Calculated properties

With r2SCAN meta-GGA, we obtain for Mn6AuAlC2 (space group P4/mmm, no. 123) (on the lattice of Mn6CuAlC2) a density of states within about 0.2 eV of the Fermi level of 0.449 states/eV per atom, a spin polarisation near the Fermi level of -21.45 % and a largest spin moment on one atom of 3.032 μB.
With DFT-LDA, we obtain for Hf2W2N5 (space group C2/m, no. 12) (+1.5% biaxial strain in the (001) plane) a volume of 11 Å³/atom.
Calculations on MgSiN2 (space group P3m1) with r2SCAN meta-GGA yield a calculated band gap of 2.0 eV. In experiments on MgSiN2 (Pna21), the band gap is 5.6 eV (X-ray emission and absorption).
Calculations on Li4MoH4 (space group I4/m, no. 87) with DFT (PBEsol) yield a density of 2.511 g/cm³, a mean distance to the nearest neighbour of 1.829 Å, a lattice constant a of 7.490 Å, a lattice constant c of 3.012 Å and a mean distance from the Mo site to its 4 nearest neighbours of 1.860 Å.
Calculations on a freestanding sheet of GaTe (gallium(II) telluride) with HSE06 hybrid DFT yield a calculated smallest direct gap of 2.765 eV.
Calculations on Bi3AsO7 (space group P-1) (+1% biaxial strain in the (001) plane, other dimensions held) with DFT-LDA yield an electron effective mass of 0.87 m_e.
Calculations on Ti2V2Si3Pd (space group Pm, no. 6) with AM05 yield a calculated band gap of 0.0 eV.
With revPBE, we obtain for Co2AgPd (space group P2/m, no. 10) a density of states within about 0.2 eV of the Fermi level of 1.116 states/eV per atom, a mean Fermi velocity of 2.930 10⁵ m/s, a spin polarisation near the Fermi level of -73.07 % and a largest spin moment on one atom of 1.875 μB.
With r2SCAN meta-GGA, we obtain for TiCo2Mn (space group Fm-3m) (remark: doubtful) a magnetic moment of 1.3 μB/atom.
With HSE06@PBE, we obtain for CsRbSCl6 (space group P42/mmc, no. 131) a calculated band gap of 3.0 eV.
Calculations on alpha-GaAsO4 (space group P3121) (+2% biaxial strain in the (0001) plane) with HSE06@PBE yield a calculated band gap of 4.8 eV.
Calculations on GdScO3 (gadolinium scandium oxide) (space group Pnma, no. 62) with PBE+U yield a volume of 13 Å³/atom. Experimentally, it has a volume of 12.47 Å³/atom (diffraction).
Calculations on Ta2S5 (space group Pmmn) with HSEsol yield a calculated band gap of 1.9 eV.
With DFT (PBEsol), we obtain for Ca2ZrSnO6 (space group Amm2, no. 38) a density of 4.697 g/cm³, a mean distance to the nearest neighbour of 2.093 Å, a lattice constant a of 4.050 Å, a lattice constant b of 8.090 Å, a lattice constant c of 8.332 Å and a mean distance from the Ca site to its 4 nearest neighbours of 2.442 Å.
Calculations on V4FeS8 (space group F-43m, no. 216) with PET-OMat-S (machine-learned potential) yield a formation energy of -0.8 eV/atom.
Calculations on SnSi2Ge3 (space group I-4m2) (+3% biaxial strain in the (001) plane, other dimensions held) with PET-OMat-S (machine-learned potential) yield a lowest optical phonon at the zone centre (negative if imaginary) of 65.28 cm⁻¹.
Calculations on ordered AlP0.5Sb0.5 (space group P-4m2, no. 115) (+3.6% shear strain between [110] and [001]) with PET-OMAD-S (machine-learned potential) yield an energy relative to the unstrained cell of 4.115 meV/atom and a shear stress of 1.498 GPa.
Calculations on orthorhombic barium plumbate (started as C2/m) with MACE-MPA-0 (machine-learned potential) yield a volume of 16 Å³/atom. Experimentally, BaPbO3 (Imma) has a volume of 15.44 Å³/atom (diffraction).
With DFT (PBE), we obtain for KLaHf2O6 (space group Fm-3m, no. 225) (at 3 GPa) a volume of 14 Å³/atom.
Calculations on LaYAl2O6 (space group P4/mmm) with LAK (remark: doubtful: it includes the strain energy of another functional's geometry) yield a formation energy of -3.6 eV/atom.
Calculations on MoSi4C5 (space group P3m1, no. 156) (+2.4% uniaxial strain along [11-20]) with DFT (PBEsol) yield a volume of 11 Å³/atom.
Calculations on WMo2 (space group P-3m1) with SCAN yield a density of states within about 0.2 eV of the Fermi level of 0.498 states/eV per atom and a mean Fermi velocity of 8.177 10⁵ m/s.
With DFT (PBE), we obtain for HfTiSi2 (space group Pmc21) (-1% biaxial strain in the (001) plane) a longest distance from Ti to its first shell of neighbours of 2.825 Å and a strain normal to the (001) plane of 0.893 %.
With LAK, we obtain for MnFePtNi9 (space group P3m1, no. 156) (remark: doubtful: it includes the strain energy of another functional's geometry) a formation energy of -0.1 eV/atom.